vdW-DF-cx predicts that Zr2InC MAX phase [P63/mmc, hexagonal] has a formation energy of -0.8 eV/atom. MS2 gives Cu3PS4 [Pmn21] a volume of 17 Å³/atom. When Cu3PS4 (Pmn21) is measured, the volume is 17.52 Å³/atom (diffraction). HISS predicts that defect chalcopyrite CdIn2Te4 [I-4, tetragonal] (r2SCAN+rVV10 optimized structure) has a computed least direct gap of 1.95 eV. Experimentally, CdIn2Te4 (I-4) has a smallest direct gap of 1.25 eV. rVV10 gives Cr2AlC MAX phase [P63/mmc, hexagonal] a lattice constant a of 2.856 Å and a lattice constant c of 12.759 Å. Experimentally, Cr2AlC (P63/mmc) has a = 2.86, c = 12.8 Å.